First-principles data

formula  symmetry  case  method  result  observed
wurtzite MgTe  -  -  G0W0@r2SCAN, before the exciton  calculated G0W0 band gap without excitonic effects 4.14 eV  -
MnV4O5  R-3m  -  r2SCAN+U  bulk modulus B 179 GPa  -
VCrCo$_{2}$Si$_{2}$  Pmc2$_{1}$  -  r2SCAN+DMFT at 600 K with a fixed double counting  magnetic-ion contribution to the states at the poorer edge of the DMFT gap (0 if there is no gap or a wide band sets it) 0.00 %  -
FeBi  C2/m  -  r2SCAN+rVV10  mean atomic volume 23 Å³ per atom  -
Ti2GeO2  P1  -  DFT-r2SCAN  mean atomic volume 12 Å³ per atom  -
Y$_{4}$Cu$_{2}$MnFeO$_{10}$  Pm  -  r2SCAN+U  energy gain ΔE of the spin-spiral (SS) state vs. the lowest collinear state 1.7 meV per magnetic atom; spin-spiral rotation angle per unit length 376 ° per nm; modulation period of the spiral spin structure 10 Å; deviation from collinearity of the nearest mutually rotated spins in the spin spiral 66 °  -
ZrO(C$_{2}$O$_{4}$)  C2/c  -  HSE06+D3  formation energy -2.0 eV/atom  -
HoVO$_{4}$  I4$_{1}$/amd  -  DFT-r2SCAN  shear modulus of elasticity 56 GPa; E 149 GPa  -
Ge$_{2}$Se$_{5}$  I4$_{1}$/acd  -  r2SCAN+rVV10  mean atomic volume 30 Å³ per atom  -
G-phase MnAl$_{12}$  -  -  DFT-r2SCAN  energy gain ΔE of the spin-spiral (SS) state vs. the lowest collinear state 0.0 meV per magnetic atom; share of the cost of twisting the spins removed by exchange frustration 15 %; deviation from collinearity of the nearest mutually rotated spins in the spin spiral 0.00 °; spin-spiral rotation angle per unit length 0 ° per nm  -
YMnB2  Pnma  no spin  DFT-r2SCAN  mass density 5.96 g/cm³; atomization energy per atom 5.30 eV/atom; DOS at the Fermi level 0.094 per eV per atom  -
Y$_{2}$Sc$_{2}$ZrP$_{3}$  Ama2  -  r2SCAN+rVV10  formation energy -1.3 eV/atom  -
tetragonal rutile VO$_{2}$  -  -  r2SCAN+U  mean atomic volume 10 Å³ per atom  volume = 9.77 Å³/atom (diffraction)
NiZr$_{2}$O$_{5}$  P-1  -  r2SCAN+U  net spin moment 0.0 μB per atom  -
MnInGaAlO$_{6}$  P1  -  DFT-r2SCAN  bulk modulus B 161 GPa  -
L12 Ni$_{3}$Ge (211) surface  -  -  DFT-r2SCAN  vacuum work function 4.6 eV  -
Pd$_{3}$TiO$_{5}$  P2/m  -  DFT-HSE06  calculated VBM–CBM gap 1.0 eV  -
Ni$_{3}$Co$_{6}$S$_{8}$  R3m  -  r2SCAN+rVV10  mass density 5.56 g/cm³; atomization energy per atom 4.54 eV/atom; DOS at the Fermi level 0.394 per eV per atom  -
CuMn2O3  Cm  -  DFT-HSE06  calculated smallest direct gap 2.23 eV; mass density 5.01 g/cm³; decomposition energy ΔE$_{d}$ (compound minus competing phases) 69 meV atom⁻¹  -
GaTiO$_{3}$  Pnnm  -  r2SCAN+U  net spin moment 0.0 μB per atom  -
In2MoO3  P-1  -  DFT-r2SCAN  mean atomic volume 17 Å³ per atom  -
Ti$_{2}$B  I4/mcm  compare: mixture  PBEsol against the same mixture relaxed again  PBEsol decomposition energy ΔE$_{decomp}$ (compound minus competing-phase mixture) 157 meV atom⁻¹  -
CaAg$_{2}$VO$_{4}$  P-1  -  r2SCAN+U  mass density 5.24 g/cm³; decomposition energy ΔE$_{d}$ (compound minus competing phases) 39 meV atom⁻¹; DOS at the Fermi level 0.04 per eV per atom  -
CdTeS$_{3}$  P2$_{1}$/c  -  DFT-HSE06  calculated VBM–CBM gap 2.7 eV  -